Crystal; Symmetry; Case; Theory; Remark; Result; experiment
CdSb₂SnS₆; -; two-dimensional (2D) nanosheet; DFT-PBE; -; conduction band minimum below the vacuum level 4.8 eV; -
α-tantalum hemicarbide; P3̄m1; -2.4% biaxial strain in the (0001) plane; DFT-PBEsol; -; lowest q = 0 optical phonon frequency ν_opt (minus sign if imaginary) 131.8 1/cm; -
ZnSrSbF; P4/nmm; -; DFT-PBEsol; -; formation enthalpy -1.8 eV atom⁻¹; -
ScInN2; R-3m; -; DFT (LDA); without LO-TO splitting; top zone-centre optical mode 596 1/cm; -
rock salt chromium nitride; -; -; MACE-MPA-0 (machine-learned potential); not the ground state; B_0 146 GPa; bulk modulus 257 GPa (powder, 300 K, synchrotron X-ray diffraction in a large-volume press)
InGaYN₃; P3m1; -; r2SCAN+rVV10; doubtful; direction-averaged hole mass m_h (harmonic mean) 0.673 m_e; -
palladium disulfide (PdS₂); Pa3̄; on the lattice of PdSe2; DFT-PBE; -; "electronic density of states near the Fermi level (within about 0.4 eV) 0.627 states/eV per atom; elastic modulus C11 -13.62 GPa; elastic modulus C12 57.99 GPa; elastic modulus C44 26.47 GPa"; -
PbGe₂SiS₅; Cm; -; DFT-PBE; -; volume 23 Å³ per atom; -
wurtzite indium phosphide; -; -; PET-OMAD-S (machine-learned potential); -; "Voigt–Reuss–Hill shear modulus 29.91 GPa; E_Hill 77.56 GPa; elastic modulus C11 106.0 GPa; elastic modulus C12 48.17 GPa; elastic modulus C13 36.09 GPa; elastic modulus C33 119.3 GPa"; InP (F-43m): shear modulus 33 GPa, Young's modulus 86 GPa
Al₂GaInN₄; P4̄2m; -; PBE0; -; theoretical minimum direct energy gap 3.836 eV; -
InLi₄Ge; P6̄m2; -; PET-MAD-S 1.6 (machine-learned potential); -; lowest q = 0 optical phonon frequency ν_opt (minus sign if imaginary) -100.4 1/cm; -
Ga₆Al₂Te₃Se₃S₂; Pm; at 1.5 GPa; r2SCAN+D3(BJ); -; direction-averaged hole mass m_h (harmonic mean) 0.318 m_e; -